Crystal	Symmetry	Method	Remark	Bulk modulus [GPa]	lab value
monoclinic indium(II) selenide	-	PBE+D3(BJ)	-	33	bulk modulus 44 GPa (equation-of-state fit)
AlGa2N3	P-3m1	PBE	-	224	-
WFe2B4	Immm	PET-OMat-S (machine-learned potential)	-	294	-
RbKCd2F6	P4/mmm	SevenNet-l3i5 (machine-learned potential)	-	56	-
Cu (copper)	-	PBE	-	138	bulk modulus 137.1 GPa (300 K, ultrasonic pulse-echo)
B2 PtAl	Pm-3m	r2SCAN	-	206	-
CaAl2PbO6	P4/mmm	MACE-MPA-0 (machine-learned potential)	-	129	-
NbRuO4	Cmmm	PET-OMat-S (machine-learned potential)	-	214	-
La2FeAlO6	R-3	MACE-MPA-0 (machine-learned potential)	-	164	-
Fe2PtNi	I4/mmm	EAM (force field)	-	173	-
InGaAsSb	R3m	PET-OMAD-S (machine-learned potential)	-	51	-
In2GaAlS6	Cm	MACE-MPA-0+D3(BJ) (machine-learned potential)	-	66	-
HfMnZn	Ama2	PET-OMat-S (machine-learned potential)	-	133	-
SnNF	F-43m	PET-MAD-S 1.6 (machine-learned potential)	-	166	-
TaNb5	P2/m	PET-MAD-S 1.6 (machine-learned potential)	-	110	-
rock-salt indium(III) arsenide	-	WC	-	72	bulk modulus 40.6 GPa (rock-salt, high-pressure phase, extrapolated to zero pressure, EDXD)
δ-niobium mononitride	-	AM05	-	337	bulk modulus 319 GPa (on a polycrystal)
In4Se3S	P3m1	PBE+D3(BJ)	-	29	-
HgCdSe2	P3m1	PBEsol	-	52	-
NiGe (nickel monogermanide)	Pm-3m	PBEsol	-	155	-
Pb2HfTiO6	P4mm	PBE	doubtful	100	-
In3As2Sb	Imm2	PBE	-	44	-
Al2PAs	P3m1	GFN1-xTB (tight binding)	-	68	-
BaY2CoO5	Immm	SevenNet-0 (machine-learned potential)	-	114	-
Al3NPAs	P3m1	MACE-MPA-0 (machine-learned potential)	-	93	-
In4P3As	Amm2	GFN1-xTB (tight binding)	-	64	-
ScNbGa2	P4/mmm	PET-OMat-S (machine-learned potential)	-	121	-
Cu3Ni	Pm-3m	PBEsol	doubtful	181	-
Ga2BAsSb2	P3m1	PET-MAD-S 1.6 (machine-learned potential)	-	66	-
Li2SbNbO6	R-3	PBEsol	-	148	-
YPdZnAl	F-43m	MACE-MPA-0 (machine-learned potential)	-	92	-
Zr2HfCN2	I4/mmm	PET-MAD-S 1.6 (machine-learned potential)	-	210	-